Computed values

Crystal  Space group  System  experimental value  Functional  Remark  Result
orthorhombic C1 Si6 Sn3  Imm2  (001) in-plane biaxial strain of +2%  -  r2SCAN meta-GGA  without LO-TO splitting  top optical phonon 468 cm⁻¹
Sc2HfInC  P4/mmm  -  -  HISS+SOC  -  volume 18.3 Å³ per atom
trigonal Ge5 Si1  P3m1  -  -  DFT (PBEsol)  -  calculated band gap 0.30 eV
triclinic Nb1 O10 V3  P1  -  -  DFT-LDA  doubtful: it includes the strain energy of another functional's geometry  energy of formation -2.60 eV per atom
triclinic ordered PdAl$_{0.5}$Ga$_{0.5}$Te$_4$  P$\bar{1}$  -  -  DFT-LDA  -  calculated band gap 0.00 eV
BeHg3S4  I-42m  -  -  WC  doubtful: it includes the strain energy of another functional's geometry  energy of formation -0.41 eV per atom
orthorhombic Mg4 Pb1 Pt2 Sn1 Sr2  Amm2  -  -  r2SCAN meta-GGA  -  energy of formation -0.64 eV per atom
Cu2MgCl4  P-42m  -  -  DFT (PBEsol)  -  lowest optical phonon at the zone centre (negative if imaginary) 43.08 cm⁻¹; mean electronic relative permittivity 3.721; long-wavelength refractive index (mean over directions) 1.929; birefringence (extraordinary less ordinary index) -0.062
tetragonal Cu1 Pd5 Ti2  I4/mmm  (001) in-plane biaxial strain of -2.4%  -  HSEsol  -  calculated band gap 0.00 eV
monoclinic silicon disulfide  P2$_1$/c  -  SiS2 (bulk chain structure of edge-sharing tetrahedra, Ibam): highest zone-centre phonon 630 cm⁻¹ (Raman)  DFT-LDA  without LO-TO splitting  top optical phonon 601 cm⁻¹
tetragonal Ir1 La1 P1  I4$_1$md  -  band gap 0 eV (a metal, no gap)  HSE06 hybrid DFT  -  calculated band gap 0.00 eV
trigonal Ge1 In1 Sb1 Se1  P3m1  -  -  B3PW91  -  calculated band gap 0.98 eV
tetragonal Ba2 F1 O3 Sc1  P4/nmm  -1.6% [001] uniaxial strain  -  DFT (PBEsol)  -  lowest optical phonon at the zone centre (negative if imaginary) 44.48 cm⁻¹
orthorhombic Au2 Ba1 Ga1 Ge1  F222  -  -  rev-vdW-DF2  -  density of states within about 0.4 eV of the Fermi level 0.490 states/eV per atom
tetragonal Hf2 Rh3 Ti1  P4/mmm  -  -  DFT (PBEsol)  -  lowest optical phonon at the zone centre (negative if imaginary) 60.22 cm⁻¹
orthorhombic cobalt digermanide  Cmce  (001) in-plane biaxial strain of +0.75%  -  DFT (PBEsol)  -  volume 14.1 Å³ per atom
AgCu3Pt2  P3m1  -  -  r2SCAN meta-GGA  -  density 13.75 g/cm³; mean distance to the nearest neighbour 2.604 Å; lattice constant a 2.719 Å; lattice constant c 12.99 Å; mean distance from the Pt site to its 12 nearest neighbours 2.717 Å
hexagonal Al1 Si2 Zr6  P$\bar{6}$2m  using the Zr$_6$Ga$_2$Al cell parameters  -  DFT (PBEsol)  -  resistivity from phonons at 300 K (in the basal plane) 160.9 μΩ cm; resistivity from phonons at 300 K (along c) 55.27 μΩ cm; electron-phonon coupling constant λ 0.803; electrons' mean free path at 300 K 1.909 nm
monoclinic Cl6 K2 S1  C2/m  -  -  HSE06 hybrid DFT  -  calculated smallest direct gap 3.142 eV
trigonal Al1 Cu1 Pt1  P$\bar{3}$m1  -  -  r2SCAN meta-GGA  -  energy of formation -0.68 eV per atom
tetragonal Pd2 Sc1 Ti1  P4/mmm  -  -  DFT (PBEsol)  -  resistivity times mean free path, ρλ (in the basal plane) 7.071 10⁻¹⁶ Ω m²; resistivity times mean free path, ρλ (along c) 6.795 10⁻¹⁶ Ω m²
Ce3CrN  Pm-3m  -  -  DFT (PBEsol)  -  energy of formation -0.24 eV per atom
orthorhombic Ag3 Al5  Amm2  -  -  DFT-LDA  -  density of states within about 0.2 eV of the Fermi level 0.338 states/eV per atom
RbScC2O6  R-3  -  -  HSE06 hybrid DFT  -  bulk modulus 46 GPa
monoclinic Cl3 Sn1  C2/m  at a pressure of 6 GPa  -  PBEsol+D3  doubtful: the cells may differ in a second way, such as a distortion that only some of them made, so their differences needn't come from the stated change  lowest optical phonon at the zone centre (negative if imaginary) -45.28 cm⁻¹
trigonal C4 Si2 Ta1 W1  P3m1  -  -  HSE06 hybrid DFT  doubtful: it includes the strain energy of another functional's geometry  energy of formation 0.14 eV per atom
HfIrAgSn  I-4m2  -  -  HSEsol+SOC  -  calculated smallest direct gap 1.412 eV
BiScO3  R3c  -  BiScO3 (C2): volume 13.73 Å³/atom (diffraction)  MS1  -  volume 14.0 Å³ per atom
tetragonal Bi1 In2 Pt4 Sb1 Ti4  I$\bar{4}$  +1.5% [110] uniaxial strain  -  DFT (PBEsol)  without LO-TO splitting  top optical phonon 256 cm⁻¹
monoclinic ordered Cd$_{0.25}$Zn$_{0.75}$Se$_{0.25}$S$_{0.5}$Te$_{0.25}$  Cm  -  -  OFR2  -  volume 23.4 Å³ per atom
hexagonal In3 Mg1 Pd2  P6/mmm  -  -  r2SCAN meta-GGA  -  density 7.589 g/cm³; mean distance to the nearest neighbour 2.848 Å; lattice constant a 5.813 Å; lattice constant c 4.348 Å; mean distance from the In site to its 8 nearest neighbours 2.827 Å
tetragonal Se5 Ti4  I4/m  -  -  r2SCAN meta-GGA  -  density of states within about 0.2 eV of the Fermi level 0.869 states/eV per atom